Computed values

Crystal & Space group & Case & Method & Result & experimental value \\
\hline
orthorhombic W₂IrNi & Pmm2, #25 & - & PET-OMat-S (machine-learned potential) & lowest zone-centre optic mode frequency (negative when imaginary) 62.22 1/cm & - \\
rhombohedral ordered Cd₀.₄Mg₀.₆S₀.₂Te₀.₈ & R3m, #160 & - & DFT-PBEsol & single-crystal elastic constant C13 28.26 GPa; single-crystal elastic constant C33 66.72 GPa; single-crystal elastic constant C44 10.32 GPa; VRH Poisson's ratio 0.358; polycrystalline longitudinal elastic wave velocity v_l 3.598 km/s; polycrystalline transverse sound velocity 1.692 km/s & - \\
orthorhombic scandium sesquisulfide & Pbcn, #60 & - & DFT-HSE06 & atomic volume 20 Å³/atom & - \\
CrAl3 & I4/mmm & - & DFT-HSE06 & net magnetic moment μ 0.0 μB per atom & - \\
tetragonal silver aluminium selenide & P4₂/m, #84 & - & DFT (LDA) & heat of formation -0.5 eV/atom & - \\
Fe6Co3Ni & Amm2 & - & EAM (force field) & atomic volume 11 Å³/atom & - \\
Sn2TiS2Se4 & P-3m1 & +1.5% biaxial strain in the (0001) plane & HSE06+D3(BJ) & theoretical direct band gap 0.826 eV; E_strain 4.604 meV/atom; average in-plane normal stress (+ tensile, − compressive) 2.221 GPa & - \\
tetragonal ordered Zr₂Ge₀.₅Si₀.₅ & I422, #97 & -3% biaxial strain in the (100) plane & HISS & atomic volume 19 Å³/atom & - \\
TiSe2Cl2 & P-1 & on the lattice of ZrSe2Cl2 & PET-OMAD-S+D3(BJ) (machine-learned potential) & lowest zone-centre optic mode frequency (negative when imaginary) 59.77 1/cm & - \\
Sc4InAl & P-6m2 & - & rev-vdW-DF2 & density of electronic states g(E) within roughly 0.2 eV on either side of the Fermi level 1.405 states/eV per atom & - \\
Rb2YbCl4 & I4/mmm & - & DFT-PBEsol & single-crystal elastic constant C33 40.70 GPa; single-crystal elastic constant C44 6.02 GPa; VRH Poisson's ratio 0.294; polycrystalline longitudinal elastic wave velocity v_l 3.088 km/s; polycrystalline transverse sound velocity 1.669 km/s; θ_D from the mean sound velocity 173.7 K & - \\
rhombohedral potassium metaphosphate & R3m, #160 & - & DFT-r2SCAN & atomic volume 16 Å³/atom & KPO3 (Pnma): volume 17.11 Å³/atom (diffraction) \\